Simulation summary

Q: What does PBEsol give for In2MgSr in Fm-3m?
A: The bulk elastic modulus is 37 GPa.

Task: estimate the HSE06 result for MgPb4S3Se2 in I4mm.
Answer: electron effective mass 0.27 m₀

Task: estimate the LDA result for ZnCuYMg in F-43m.
Answer: N(E) within ~0.2 eV of EF 0.518 states/eV per atom and Fermi velocity averaged over the Fermi surface 5.168 10⁵ m/s

Task: estimate the PBEsol result for ordered Nb0.5Ta0.5 in Cmmm (on the lattice of NbMo).
Answer: N(E) within ~0.2 eV of EF 1.290 states/eV per atom, Fermi velocity averaged over the Fermi surface 5.796 10⁵ m/s, intraband plasma frequency ωp (isotropic average) 9.523 eV and ρ0λ averaged over transport directions 3.929 10⁻¹⁶ Ω m²

Q: What does r²SCAN give for ordered MgZn0.5Cd0.5PtO4 in Imm2 (-1% uniaxial strain along [010])?
A: The E_strained − E_unstrained is 0.802 meV atom⁻¹ and the uniaxial stress σ (positive in tension) is -2.198 GPa.

Q: What does r²SCAN give for CuKCs4O2S in P4/mmm?
A: The ΔEf is -1.2 eV atom⁻¹.

Q: What does HSE06 give for PtTa in P4/nmm (+3% biaxial strain in the (100) plane, other dimensions held) (remark: without LO-TO splitting)?
A: The maximum zone-center phonon frequency (no LO-TO splitting) is 175 cm-1.

Task: estimate the PBEsol result for ordered Cs1.5K0.5Te in P-4m2.
Answer: Debye temperature from elastic constants 98.06 K

Task: estimate the PBEsol result for AlBAsSb in Pmm2 (+3% uniaxial strain along [001]).
Answer: N(E) within ~0.2 eV of EF 0.140 states/eV per atom, E_strained − E_unstrained 6.883 meV atom⁻¹ and uniaxial stress σ (positive in tension) 3.401 GPa

When InSe (γ (3R), R3m) at ambient pressure is measured, the highest zone-centre phonon is 225 cm⁻¹ (single crystal, A1 nonpolar mode, Raman scattering).
Task: estimate the rev-vdW-DF2 result for gamma-InSe in R3m (at 6 GPa) (remark: without LO-TO splitting).
Answer: maximum zone-center phonon frequency (no LO-TO splitting) 243 cm-1

Q: What does PBEsol give for CaRaBaTeO6 in F-43m?
A: The min. optical phonon freq. at Γ (imag. as negative) is 55.09 cm-1, the ε∞ (isotropic average) is 4.038, the zero-frequency electronic refractive index (directional average) is 2.009 and the extraordinary minus ordinary refractive index is 0.000.

Q: What does HSEsol give for ordered Cd0.125Zn0.875Se0.25Te0.75 in Pmm2 (+1.6% biaxial strain in the (010) plane, other dimensions held)?
A: The calculated smallest direct gap is 1.624 eV.

Task: estimate the PBEsol result for Rb6OPo2 in P-3m1 (remark: doubtful).
Answer: static εr 10

Q: What does r²SCAN+SOC give for AgPdSr2N in P4/mmm?
A: The N(E) within ~0.2 eV of EF is 0.483 states/eV per atom.

Task: estimate the optB88-vdW result for Mo2Si3C5 in R3m (-1% uniaxial strain along [0001]).
Answer: N(E) within ~0.2 eV of EF 0.335 states/eV per atom

Task: estimate the PBEsol result for Sc3N2 in P-3m1 (remark: without LO-TO splitting).
Answer: maximum zone-center phonon frequency (no LO-TO splitting) 542 cm-1

Q: What does PBEsol give for MgTe in P42/mnm (at 2 GPa) (remark: without LO-TO splitting)?
A: The maximum zone-center phonon frequency (no LO-TO splitting) is 283 cm-1.

Q: What does SOGGA give for W3Te4 in P63/m (-3% uniaxial strain along [1-100])?
A: The N(E) within ~0.4 eV of EF is 0.546 states/eV per atom, the E_strained − E_unstrained is 7.286 meV atom⁻¹ and the uniaxial stress σ (positive in tension) is -3.437 GPa.

Q: What does HSE06 give for AgPtCa6 in Amm2 (+1.5% uniaxial strain along [010])?
A: The V/N is 33 Å³ per atom.

Q: What does r²SCAN+rVV10 give for NiFe2Mn2 in I4mm (+1% uniaxial strain along [001], other dimensions held)?
A: The net spin moment is 2.8 Bohr magnetons per atom.

Task: estimate the Stillinger-Weber (force field) result for wurtzite ZnS in P63mc (+2.25% uniaxial strain along [1-100]).
Answer: E_strained − E_unstrained 1.815 meV atom⁻¹ and uniaxial stress σ (positive in tension) 1.355 GPa

Q: What does r²SCAN+rVV10 give for CrTa4 in R-3m?
A: The V/N is 17 Å³ per atom.

In the lab, unstrained ZrBaO3 (cubic perovskite, Pm-3m) shows a smallest direct gap of 4.86 eV (UV-visible transmittance).
Q: What does PBE0 give for ZrBaO3 in I4/mcm (+3% shear strain between [110] and [001])?
A: The calculated smallest direct gap is 5.356 eV.

Q: What does r²SCAN give for Zn3AgKO4 in Cm (+0.8% biaxial strain in the (010) plane)?
A: The E_strained − E_unstrained is 0.830 meV atom⁻¹ and the mean biaxial stress (tension positive) is 1.235 GPa.